Computed values

HSE03 run on Sr₂ZrSnO₆ (space group Fm3̄m, #225) finished: calculated energy band gap = 5.65 eV
PW91 run on CdZnSeS (space group I212121) finished: calculated energy band gap = 1.13 eV [observed: Cd0.5Zn0.5S0.5Se0.5 (wurtzite, P63mc): band gap 2.43 eV (film, 300 K, optical transmission)]